Benchmark for C2H6N8O5 (P-1)

Volume. Calculations give 9.21 Å³/atom with r²SCAN+rVV10. Measurements give 9.74 Å³/atom (173 K, diffraction).